Simulation summary

monoclinic ordered Hg0.25Zn0.75S (010) (Cm), t_film = 7.7 Å by LAK -> electron affinity 3.74 eV
cubic diamond (C), (110) facet, H-terminated 6.3 Å slab by HSE06@PBE -> ionization potential 3.86 eV
orthorhombic Rb2Sn2Cl5Br (Cmmm) by LDA -> formation energy -1.52 eV/atom
hexagonal Li3P (P63/mmc), under +2% of biaxial strain in the (0001) plane by HSE03 -> theoretical widest gap near the Fermi level 1.254 eV, theoretical gap between filled and empty levels 1.254 eV
delta-GaSe (P6_3mc), two-dimensional (2D) nanosheet, 2 monolayers by r2SCAN+D3(BJ) -> cleavage energy 0.26 J/m2
tetragonal HfTiZr2O8 (I-42m), neutral missing Zr atom, supercell of 24 atoms by r2SCAN -> mean outward shift of the defect site's first shell of neighbours 0.214 Å, largest shift of a host atom 0.309 Å
CuAu-I In0.5Al0.5As, neutral missing As atom, 32-site supercell, all Δμ = 0 relative to the elemental phases by PBEsol -> formation energy 3.09 eV
trigonal Ga2AlP2As (P3m1), substitutional Se impurity at the As site, 1 in every 4 substituted by PBEsol -> theoretical widest gap near the Fermi level 1.289 eV, theoretical gap between filled and empty levels 0.000 eV
hexagonal ordered Na1.5Li1.5Bi (P-6m2), substitutional Zn impurity at the Li site (9-fold site), doped with 16.7% zinc by PBE -> lattice constant a 5.203 Å, lattice constant c 9.241 Å, mean distance from the doped site to its 9 nearest neighbours 3.251 Å, change in volume per atom 0.839 %
orthorhombic RbMgHBr2 (Pmmm), neutral missing Br atom, supercell of 30 atoms by PBEsol -> largest shift of a host atom 0.077 Å
monoclinic In3Al2As4Sb (Cm), neutral missing In atom (site 2 of 3), 30-site supercell, all Δμ = 0 relative to the elemental phases by PET-OMat-S+D3(BJ) (machine-learned potential) -> formation energy 2.37 eV
CrOCl (Pmmn), sheet, 1 layer by vdW-DF-C09 -> ionization potential 5.61 eV
PdIn2, (010) surface slab, t_film ≈ 7 Å, surface ∥ parent {100}_tet, Ga replacing the outermost In by r2SCAN (remark: doubtful) -> density of states within about 0.2 eV of the Fermi level 0.361 states/eV per atom
AuCu3-type YIn3 (111), t_film = 5.3 Å by PBEsol -> work function 3.59 eV
orthorhombic Mg5ZnO6 (Cmmm) by PBEsol -> lattice constant a 4.221 Å, lattice constant b 12.67 Å, lattice constant c 4.221 Å, density 4.163 g/cm³, mean distance to the nearest neighbour 2.102 Å, shortest distance between two atoms 2.094 Å
Ta3B4 (Immm), (010) surface, 4.9 Å film by PBE -> work function 4.55 eV
tetragonal Na2LiTlTe3 (P4/mmm) by MACE-MPA-0 (machine-learned potential) -> volume 35.0 Å³/atom
InGa4As5 (Cm) by PBE -> lattice constant a 7.149 Å, lattice constant b 4.131 Å, lattice constant c 17.08 Å
LuCuNI (P3m1), (11-20) surface, 5.6 Å film by PBE+D3(BJ) -> electron affinity 2.56 eV
Ca2InN (Cmcm) by PET-OMat-S (machine-learned potential) -> volume 22.5 Å³/atom [experiment: volume 22.16 Å³/atom (diffraction)]
Bi2Sb2SeSTe4, two-dimensional (2D) nanosheet by PBE (remark: doubtful) -> ionization potential 5.74 eV
B2 ScCu (Pm-3m) by PBE -> lattice constant a 3.253 Å, density 5.236 g/cm³, mean distance to the nearest neighbour 2.817 Å, mean distance from Cu to its 8 nearest neighbours 2.817 Å [experiment: a = 3.257 Å (experimental lattice constant quoted from earlier work)]
C54 TiSi2 (001), t_film = 6.4 Å by PBE -> surface energy 1.92 J/m2
rhombohedral ordered InP0.5As0.5 (11-20) (R3m), t_film = 8.6 Å by PBEsol+D3(BJ) -> theoretical smallest direct gap 0.962 eV
rutile VO2 (100), t_film = 6.8 Å by PBEsol -> work function 5.73 eV [experiment: VO2 (P21/c): work function 4.81 eV]
hexagonal TiS (11-20) (P-6m2), t_film = 6.4 Å by PBEsol -> density of states within about 0.2 eV of the Fermi level 0.895 states/eV per atom
orthorhombic CaPbHf2O6 (Pmm2) by revPBE+U -> theoretical band gap 3.36 eV
WMoSeTe3 (P21/m) by optB88-vdW (remark: doubtful) -> electron effective mass 0.59 m_e
orthorhombic TiPdSi2 (010) (Pmc2_1), t_film = 4.8 Å by r2SCAN -> theoretical smallest direct gap 0.323 eV
monoclinic Hf2ZrS2Se4 (Cm) by PBE+D3(BJ) (remark: doubtful) -> electron effective mass 0.47 m_e
monoclinic VSnSe4 (P2/m) by PBE+D3(BJ) -> density of states within about 0.2 eV of the Fermi level 0.562 states/eV per atom, spin polarisation near the Fermi level 49.14 %, largest spin moment on one atom 0.897 μB
rhombohedral perovskite LaGaO3 (11-20), t_film = 5.5 Å by PBEsol -> ionization potential 5.99 eV